First-principles data

MoWO4 [Pnc2], on the lattice of WTiO4
functional: DFT-LDA
density of states within about 0.4 eV of the Fermi energy: 0.400 states/eV per atom

Nb5HfN6 [C2/m], +1.5% uniaxial strain along [100]
functional: GGA-PBE
density of states within about 0.4 eV of the Fermi energy: 0.372 states/eV per atom
energy difference ΔE with respect to the unstrained lattice: 2.319 meV per atom
uniaxial stress (+ tensile, − compressive): 4.431 GPa

Zr3CN2 [C2/m], +1.8% shear strain between [001] and [010]
functional: GGA-PBE
density of states within about 0.4 eV of the Fermi energy: 0.292 states/eV per atom
energy difference ΔE with respect to the unstrained lattice: 2.024 meV per atom
shearing stress (τ): 2.834 GPa

cubic spinel Rh2CuO4
functional: LDA+U
density of states within about 0.4 eV of the Fermi energy: 0.653 states/eV per atom
spin polarisation of the electronic states near the Fermi level: -16.77 %
largest local magnetic moment (spin contribution): 0.123 μ_B
observed: Rh2CuO4 (I41/amd): ordered moment = 0.56 μB (for Cu, reduced by quantum fluctuations, at 4 K, by neutron diffraction, on a powder)